Simulation summary

We ran HSE06+D3(BJ) on Al2Ca2Se5 in P-3m1, trigonal and found that its theoretical widest gap near the Fermi level is 1.726 eV and its theoretical gap between filled and empty levels is 1.726 eV. When a neutral Si vacancy (V_Si) in ZrMgSi2O7 in C2, monoclinic (simulation box of 33 atoms) is calculated with DFT (r2SCAN), the theoretical widest gap near the Fermi level is 3.081 eV and the theoretical gap between filled and empty levels is 1.048 eV. When Cr5KS8 in C2/m, monoclinic is calculated with HISS (remark: not the ground state), the theoretical widest gap near the Fermi level is 2.118 eV, the theoretical gap between filled and empty levels is 2.118 eV and the largest spin moment on one atom is 3.013 μB. When Ba7F12Cl2 in P-6, hexagonal is calculated with hybrid DFT (HSE06), the theoretical widest gap near the Fermi level is 7.600 eV and the theoretical gap between filled and empty levels is 7.600 eV. When an As atom occupying an O lattice site (As_O) in WRb3O3F3 in R3, rhombohedral (on 1 of 9 sublattice sites) is calculated with DFT (r2SCAN), the theoretical widest gap near the Fermi level is 1.326 eV and the theoretical gap between filled and empty levels is 0.652 eV. When WSSe in P-6m2, hexagonal is calculated with PBE0@PBE, the theoretical widest gap near the Fermi level is 1.874 eV and the theoretical gap between filled and empty levels is 1.874 eV. As measured, WSSe (P3m1) has an optical gap of 1.89 eV (film, 1 layer, 4 K, reflectance contrast and photoluminescence). When Tl2AgAsSe4 in P1, triclinic is calculated with hybrid DFT (HSE06), the theoretical widest gap near the Fermi level is 1.528 eV and the theoretical gap between filled and empty levels is 1.528 eV. When a neutral Al vacancy (V_Al) in AlB3N4 in P-43m, cubic (simulation box of 64 atoms) is calculated with hybrid DFT (HSE06), the theoretical widest gap near the Fermi level is 2.242 eV, the theoretical gap between filled and empty levels is 2.116 eV, the net spin moment of the cell is 3 μB and the largest spin moment on one atom is 0.501 μB. We ran MS-B86bl on M-TaYO4 and found that its theoretical widest gap near the Fermi level is 4.388 eV and its theoretical gap between filled and empty levels is 4.388 eV. When TaYO4 (C2/c) is measured, the band gap is 5.0 eV (transmittance). When a neutral interstitial H atom (H_i) in LaKSiS4 in P2_1, monoclinic (simulation box of 28 atoms) is calculated with r²SCAN+D3(BJ)-ATM, the theoretical widest gap near the Fermi level is 3.144 eV and the theoretical gap between filled and empty levels is 0.000 eV. When Sb2S2Se in R-3m, rhombohedral is calculated with r²SCAN+D3(BJ), the theoretical widest gap near the Fermi level is 0.652 eV and the theoretical gap between filled and empty levels is 0.652 eV. Measurements on Sb2S2Se (alloy, Pnma) find a band gap of 1.42 eV (film, optical transmission). We ran DFT (PBEsol) on a neutral Sn vacancy in MgIn2SnO6 in R3 (40-atom cell) and found that its theoretical widest gap near the Fermi level is 1.564 eV and its theoretical gap between filled and empty levels is 0.000 eV.